Simulation summary

formula, symmetry, system, method, remark, theoretical Eg [eV], expt.
K2Se3, No. 36, -, LDA, -, 0.64, -
Ge2SSe, Cm, "(010) surface, 7.7 Å film", LDA, -, 0.79, "bulk Ge2SSe (alloy, Pnma): band gap 1.28 eV (optical absorption)"
Sc4InN5, No. 87, -, GGA-PBE, -, 1.01, -
vacancy-ordered double perovskite Rb2WCl6 (111) surface, -, thickness t = 17.0 Å, GGA-PBEsol, -, 0.00, -
scheelite SrWO4 (001) surface, -, thickness t = 5.9 Å, HSE06@PBE, -, 6.43, -
WMoO6, No. 26, "isolated sheet, 2-layer stack", HSE06@PBE, -, 2.23, -
Cs2Rb (010) surface, No. 69, thickness t = 11.3 Å, GGA-PBEsol, -, 0.00, -
ferroelectric LiNbO3, R3c, -, HSE03, -, 4.70, optical gap 3.78 eV
K2ZrF6, No. 15, -, GGA-PBE, -, 5.90, -
SiGe, No. 40, -, HSE, -, 1.01, "Si0.5Ge0.5 (alloy, amorphous): optical gap 1.43 eV (film, hydrogenated a-Si,Ge:H, about 50 at.% Ge, magnetron sputtered, Tauc plot)"
GaN (10-10) surface, -, thickness t = 11.2 Å, HSE06@PBE, -, 2.63, "bulk GaN (wurtzite, P63mc): band gap 3.39 eV (298 K)"
Zn2SSe (11-20) surface, No. 156, thickness t = 5.9 Å, HSE06@PBE, -, 3.44, -
MgCdZnO3, Imm2, "(100) surface, 10.0 Å film", GGA-PBEsol, -, 0.94, -
Ca9Sn2GeO3, No. 164, -, B3LYP, -, 0.87, -
alpha-cristobalite SiO2, P43212, "(001) surface, 15.5 Å film", r²SCAN, -, 4.47, "bulk SiO2 (amorphous, fused silica): band gap 9.0 eV (298 K)"
ScGaAlInO6, No. 146, -, GGA-PBEsol, -, 3.33, -
Hg2ZnTe3, No. 44, -, HSE, -, 0.58, -
rock salt AlN (001) surface, -, thickness t = 10.1 Å, HSE06+D3(BJ), -, 4.34, AlN (phase not stated): band gap 6.0 eV (gate dielectric)
Ba2TiSnO6, Fm-3m, -, HSE03, -, 4.58, -
Ag2PbSiS4, No. 39, -, r²SCAN, -, 0.53, Ag2PbSiS4 (orthorhombic): band gap 1.87 eV
CsTlBi2O4, No. 5, -, LDA, doubtful: it relaxed to a cell whose proportions differ from the given one's by over 8%, 1.68, -
AgAu (101) surface, No. 123, thickness t = 14.1 Å, r²SCAN, -, 0.00, -
La2TeSO2, No. 39, -, SCAN, -, 0.18, -
wurtzite GaAs (11-20) surface, No. 186, thickness t = 6.1 Å, PBE0@PBE, -, 2.19, "bulk GaAs (phase not stated): band gap 1.42 eV (298 K, direct, intrinsic)"